crystal	space group	case	method	result	experimental value
Mn3Al2Si3O12	Ia-3d	-	r2SCANh	bulk modulus 183 GPa	bulk modulus = 177.6 GPa (isothermal)
EuCd2P2	P-3m1, No. 164	-	HSE06 hybrid DFT	atomic volume 23.6 Å³/atom	-
CrB-type ScSi	Cmcm, No. 63	-	vdW-DF-cx	atomic volume 17.8 Å³/atom	-
hexagonal LiIO3	-	-	r2SCAN meta-GGA	atomic volume 13.4 Å³/atom	volume = 13.44 Å³/atom (diffraction)
TmAu3	Pmmn, No. 59	-	vdW-DF-cx	formation enthalpy -0.77 eV per atom	-
AlN	F-43m, No. 216	-	HSE06 hybrid DFT	calculated smallest direct gap 5.58 eV	AlN (F-43m): smallest direct gap = 5.93 eV (film, spectroscopic ellipsometry)
hexagonal NiS	-	-	rev-vdW-DF2	atomic volume 13.2 Å³/atom	volume = 13.71 Å³/atom (300 K, diffraction)
CdI2-type GeI2	-	cell and ions relaxed in r2SCAN+rVV10	HSE06 hybrid DFT	calculated smallest direct gap 2.62 eV	band gap = 2.59 eV (optical measurement)
kieserite-type FeSO4·H2O	-	-	optB88-vdW	formation enthalpy -1.25 eV per atom	formation enthalpy = -297.3 kcal/mol for FeSO4(H2O) (szomolnokite)
orthorhombic YF3	Pnma	-	MS2	calculated E_gap 8.37 eV	-
Pb4Ga4GeS12	P-421c, No. 114	-	PBE0	calculated smallest direct gap 3.99 eV	band gap = 2.35 eV (tetragonal, approximate)
K2Au2SnS4	P-1, No. 2	-	HSEsol	atomic volume 27.0 Å³/atom	volume = 26.85 Å³/atom (diffraction)